Calculated properties

Q: What does PET-MAD-S 1.6 (machine-learned potential) give for MgAl2GeN4 (space group I-42m, No. 121)?
A: The G_VRH is 115.0 GPa, the E_Hill is 285.4 GPa, the C11 is 276.7 GPa, the C12 is 127.3 GPa, the C13 is 145.7 GPa and the C33 is 259.9 GPa.

Task: estimate the MACE-MPA-0 (machine-learned potential) result for MgNi2Si2 (space group Cmcm).
Answer: formation energy from the elements -0.42 eV per atom

Task: estimate the MS-PBEl result for BaLuCuFeO5 (space group P4mm, No. 99) (-0.75% uniaxial strain along [110]) (remark: not the ground state).
Answer: DOS near EF (about ±0.2 eV) 0.125 states/eV per atom, spin polarization near EF 15.48 % and maximum local spin moment 3.968 Bohr magnetons

Task: estimate the DFT-HSE06 result for alpha-lead monoxide (space group P4/nmm, No. 129) (+2.25% shear strain between [100] and [001]).
Answer: computed Eg (direct) 3.261 eV
In the lab, unstrained PbO (P4/nmm) shows a smallest direct gap of 2.84 eV (300 K, optical absorption).

Q: What does PET-OMAD-S (machine-learned potential) give for LaPt3 (space group Pm-3m, No. 221)?
A: The formation energy from the elements is -0.69 eV per atom.

Task: estimate the DFT-PBEsol result for Pd4Cu3Pb (space group I4/mmm).
Answer: DOS near EF (about ±0.2 eV) 0.326 states/eV per atom

Q: What does DFT-r2SCAN give for Mg2AgAu3Zn10 (space group Cm, No. 8)?
A: The DOS near EF (about ±0.4 eV) is 0.260 states/eV per atom.

Task: estimate the PET-OMat-S (machine-learned potential) result for Cu3BS4 (space group I-42m, No. 121).
Answer: G_VRH 27.89 GPa, E_Hill 76.21 GPa, C11 117.0 GPa, C12 87.68 GPa, C13 79.57 GPa and C33 126.3 GPa

Task: estimate the DFT-r2SCAN result for Y8C2BiPb3 (space group Amm2, No. 38) (-0.8% biaxial strain in the (001) plane).
Answer: volume 26.3 Å^3/atom

Q: What does PET-MAD-S 1.6+D3(BJ) (machine-learned potential) give for BeCd4S5 (space group I-4, No. 82) (+0.75% biaxial strain in the (001) plane)?
A: The volume is 22.3 Å^3/atom.

Q: What does DFT-PBEsol give for In6AlAsP2Sb4 (space group Cm)?
A: The formation energy from the elements is -0.12 eV per atom.

Q: What does SevenNet-0 (machine-learned potential) give for ordered GaAs0.375Sb0.625 (space group P3m1, No. 156) (+1.5% shear strain between [11-20] and [1-100])?
A: The energy difference ΔE with respect to the unstrained lattice is 0.341 meV/atom and the shear stress component is 0.264 GPa.

Task: estimate the DFT-PBEsol result for ScPtCu2 (space group P4/mmm, No. 123).
Answer: bulk modulus B0 152 GPa

Q: What does r²SCAN+SOC give for Pt2Ag (space group I4/mmm)?
A: The DOS near EF (about ±0.2 eV) is 0.849 states/eV per atom.

Task: estimate the SevenNet-l3i5 (machine-learned potential) result for Sc6SnGeTe4 (space group C2/m, No. 12).
Answer: volume 25.8 Å^3/atom

Task: estimate the PET-OMAD-S+D3(BJ) (machine-learned potential) result for scheelite lutetium vanadate (+1.6% biaxial strain in the (001) plane, other dimensions held).
Answer: energy difference ΔE with respect to the unstrained lattice 4.767 meV/atom and mean in-plane normal stress in the tension-positive convention 3.986 GPa

Q: What does PET-OMAD-S+D3(BJ) (machine-learned potential) give for C7H5As (space group Pc, No. 7)?
A: The lowest optical phonon frequency at Γ (imaginary shown as negative) is 19.49 cm-1.

Q: What does SevenNet-l3i5 (machine-learned potential) give for Ba3SrZn3Br14 (space group P31m, No. 157)?
A: The formation energy from the elements is -1.69 eV per atom.

Q: What does DFT-HSE06 give for Ag2HgSnSe2Te2 (space group C2, No. 5)?
A: The electron effective mass is 0.05 m_e.

Q: What does PET-MAD-S 1.6 (machine-learned potential) give for Cu3W13 (space group Amm2, No. 38)?
A: The G_VRH is 97.89 GPa, the E_Hill is 258.4 GPa, the Poisson's ratio (Voigt–Reuss–Hill average) is 0.320, the speed of sound (longitudinal, polycrystalline) is 4.597 km/s, the vt (polycrystal) is 2.364 km/s and the Debye temperature from elastic constants is 317.6 K.

Task: estimate the TM result for Zr8C4S (space group P-4m2, No. 115) (remark: doubtful: it includes the strain energy of another functional's geometry).
Answer: formation energy from the elements -0.82 eV per atom

Task: estimate the rVV10 result for Sn3MgO4 (space group Amm2).
Answer: formation energy from the elements -1.68 eV per atom

Task: estimate the DFT-PBEsol result for Co3CuAl2 (space group P3m1, No. 156) (at 1.5 GPa).
Answer: DOS near EF (about ±0.2 eV) 0.960 states/eV per atom, spin polarization near EF -49.50 % and maximum local spin moment 1.354 Bohr magnetons

Task: estimate the rev-vdW-DF2 result for B3N2Sb (space group Fmm2, No. 42).
Answer: volume 13.5 Å^3/atom